First-principles data

Crystal, Symmetry, Case, Theory, Result, observed
TiWO5, Pmn2_1, (001) plane strained biaxially by +0.5%, PBE, unit-cell edge length a 3.821 Å; b-axis lattice constant 3.959 Å; lattice parameter c 12.60 Å; density 5.430 g/cm3; average nearest-neighbor distance 1.805 Å; d_min(W–first shell) 1.755 Å, -
BaSrAl8, Cmmm, -, PBE, unit-cell edge length a 6.386 Å; b-axis lattice constant 11.29 Å; lattice parameter c 6.384 Å; density 3.180 g/cm3; average nearest-neighbor distance 2.837 Å; d_min(Sr–first shell) 3.458 Å, -
alpha-Ta5Si3, I4/mcm, -1% biaxial strain in the (001) plane, LDA, unit-cell edge length a 6.413 Å; lattice parameter c 11.85 Å; density 13.48 g/cm3; average nearest-neighbor distance 2.528 Å; d_min(Si–first shell) 2.363 Å; largest Si–ligand distance in the first coordination shell 2.963 Å, "unstrained Ta5Si3 (I4/mcm): density = 13.06 g/cm³ (X-ray); unstrained Ta5Si3 (T1, tetragonal, I4/mcm): a = 9.88 Å"
TaVO5, P2_1/m, [100] axis strained uniaxially by -2%, r2SCAN, unit-cell edge length a 3.838 Å; b-axis lattice constant 3.730 Å; lattice parameter c 12.45 Å; density 5.813 g/cm3; average nearest-neighbor distance 1.812 Å; d_min(Ta–first shell) 1.904 Å, -
Co3Ge2Se2, R-3m, [0001] axis strained uniaxially by +2.4%, PBEsol, unit-cell edge length a 5.110 Å; lattice parameter c 13.39 Å; density 7.899 g/cm3; average nearest-neighbor distance 2.356 Å; d_min(Co–first shell) 2.253 Å; largest Co–ligand distance in the first coordination shell 2.253 Å, -
Al3As2Sb, Imm2, (001) plane strained biaxially by -2%, PBEsol, unit-cell edge length a 4.051 Å; b-axis lattice constant 12.14 Å; lattice parameter c 5.951 Å; density 4.000 g/cm3; average nearest-neighbor distance 2.478 Å; d_min(As–first shell) 2.451 Å, -
PrFe4Sb2, P42/mnm, -, PBE, unit-cell edge length a 7.910 Å; lattice parameter c 4.063 Å, -
Sc3GaN4, C2/m, at 6 GPa, r2SCAN, unit-cell edge length a 10.29 Å; b-axis lattice constant 3.118 Å; lattice parameter c 5.418 Å; density 5.047 g/cm3; average nearest-neighbor distance 2.181 Å; average of the 6 shortest interatomic distances from the Ga site 2.180 Å, -
InAlO3, P6_3/mmc, (0001) plane strained biaxially by +0.5%, PBEsol, unit-cell edge length a 3.272 Å; lattice parameter c 11.85 Å; density 5.735 g/cm3; average nearest-neighbor distance 1.941 Å; d_min(In–first shell) 2.178 Å; largest In–ligand distance in the first coordination shell 2.178 Å, -
ordered ZnS0.75Te0.25, Cm, 4 GPa, PBE, unit-cell edge length a 14.49 Å; b-axis lattice constant 3.908 Å; lattice parameter c 6.734 Å; density 4.773 g/cm3; average nearest-neighbor distance 2.358 Å; d_min(S–first shell) 2.310 Å, -
Hf3Nb3C4, P3m1, 7.5 GPa, r2SCAN, unit-cell edge length a 3.188 Å; lattice parameter c 15.56 Å; density 10.45 g/cm3; average nearest-neighbor distance 2.185 Å; d_min(C–first shell) 2.132 Å; largest C–ligand distance in the first coordination shell 2.311 Å, -
SiGe, P3m1, -, PBE, unit-cell edge length a 3.962 Å; lattice parameter c 12.98 Å; density 3.790 g/cm3; average nearest-neighbor distance 2.409 Å; d_min(Si–first shell) 2.358 Å; largest Si–ligand distance in the first coordination shell 2.446 Å, -
BaAgBi, P6_3/mmc, 1 GPa, r2SCAN, unit-cell edge length a 4.956 Å; lattice parameter c 9.190 Å; density 7.716 g/cm3; average nearest-neighbor distance 3.131 Å; d_min(Bi–first shell) 2.861 Å; largest Bi–ligand distance in the first coordination shell 2.861 Å, "BaAgBi (P63/mmc) at ambient pressure: a = 4.942, c = 9.125 Å (293 K, diffraction)"
HfSn3Se8, Pm-3m, 8 GPa, PBEsol, unit-cell edge length a 6.454 Å; density 7.205 g/cm3; average nearest-neighbor distance 2.727 Å; d_min(Hf–first shell) 2.692 Å; largest Hf–ligand distance in the first coordination shell 2.692 Å; volume change -10.06 %, -
LiAlO2, P41212, -, PBEsol, unit-cell edge length a 5.173 Å; lattice parameter c 6.265 Å; density 2.611 g/cm3; average nearest-neighbor distance 1.807 Å; d_min(Li–first shell) 1.942 Å; largest Li–ligand distance in the first coordination shell 2.044 Å, "a = 5.169, c = 6.268 Å, density = 2.55 g/cm³ (γ)"
marcasite-type ruthenium diphosphide, Pnnm, -, PBEsol, unit-cell edge length a 5.112 Å; b-axis lattice constant 5.879 Å; lattice parameter c 2.865 Å; density 6.288 g/cm3; average nearest-neighbor distance 2.275 Å; d_min(Ru–first shell) 2.338 Å, "a = 5.117, b = 5.891, c = 2.871 Å (diffraction, on the paper's own axes), density = 6.26 g/cm³ (loellingite, 298 K)"